DFT results

Q: What does PBEsol give for Heusler MnNi2Sb (Fm-3m) (+2% uniaxial strain along [001], other dimensions held)?
A: The magnetic moment is 0.99 μ_B/atom.
Measurements on unstrained MnNi2Sb (Fm-3m) find a saturation moment per atom of 0.805 μB (low-temperature magnetization).